Simulation summary

- rhombohedral Pb₂Zn₃S₂Se₃ in R3m: r2SCAN E_f -0.7 eV atom⁻¹
- cubic zirconium nitride, -1.6% biaxial strain in the (111) plane: AM05 calculated band gap Eg 0.0 eV; vs observed: unstrained ZrN (NaCl type, Fm-3m): band gap = 0 eV (a metal, no gap)
- tetragonal LaAg₂HgSi in I4mm: PBEsol lowest optical-branch frequency at the BZ center (negative for an imaginary mode) 44.95 cm⁻¹
- tetragonal MgLaZn₂Cd in I-4m2: HSE06 (remark: doubtful: it includes the strain energy of another functional's geometry) E_f -0.3 eV atom⁻¹
- cubic Al₄N₃P in P-43m, +2.25% biaxial strain in the (001) plane: PBEsol lowest optical-branch frequency at the BZ center (negative for an imaginary mode) 228.7 cm⁻¹, mean phonon thermal conductivity κph at a temperature of 300 K 53.13 W m⁻¹ K⁻¹, κ_lat ⊥ c at 300 K 54.17 W m⁻¹ K⁻¹, lattice thermal conductivity parallel to c (300 K) 51.05 W m⁻¹ K⁻¹, mean κ_lat of the monoisotopic crystal at T = 300 K 53.14 W m⁻¹ K⁻¹
- 1T-vanadium diselenide in P-3m1, +1.6% biaxial strain in the (0001) plane, other dimensions held: HSE06+D3(BJ) (remark: without LO-TO splitting) ω_max(Γ) 344 cm⁻¹
- tetragonal TaAg₂Ga₃ in P4mm: r2SCAN ρ 9.849 g cm⁻³, mean NN distance 2.814 angstrom, cell parameter a 2.814 angstrom, c-axis length 12.90 angstrom, average Ga-site bond length (12 nearest neighbors) 2.887 angstrom
- orthorhombic ordered Sc₀.₄Ga₀.₆N in Imm2: MACE-MPA-0 (machine-learned potential) lowest optical-branch frequency at the BZ center (negative for an imaginary mode) 91.23 cm⁻¹
- Ba2Mg3Al in R-3m: HSE06 cell volume per atom 32 Å3/atom; vs observed: Ba2Mg3Al (P63/mmc): volume = 29.41 Å³/atom (293 K, diffraction)
- trigonal HfV₅C₃N₃ in P3m1: HSE06 mean density of states in a window of roughly ±0.4 eV centred on EF 0.331 states/eV per atom
- trigonal ordered Rb₀.₅Li₂.₅Bi in P3m1: PBEsol cell volume per atom 27 Å3/atom
- trigonal Sn₃SeS₅ in P3m1, +0.75% biaxial strain in the (0001) plane: RS-DDH+SOC calculated band gap Eg 1.6 eV
- tetragonal Ag₄Au₂TaNbS₈ in P-4m2, -1% biaxial strain in the (001) plane: HSE06 calculated minimum direct band gap 2.443 eV, elastic strain energy 0.972 meV atom⁻¹, avg. in-plane stress (+ = tension) -0.554 GPa
- Zr3CuAu2Ga3Sn3 in P-1, -1% biaxial strain in the (010) plane: PBEsol (remark: without LO-TO splitting) ω_max(Γ) 229 cm⁻¹
- orthorhombic Ba₂MnO₃ in Immm: r2SCAN+rVV10 mean density of states in a window of roughly ±0.2 eV centred on EF 0.123 states/eV per atom, electron spin polarization in an energy window around EF 9.49 %, max. atomic spin moment ms 3.145 μB
- Ba3Y4O9 in R-3: PBEsol (remark: without LO-TO splitting) ω_max(Γ) 677 cm⁻¹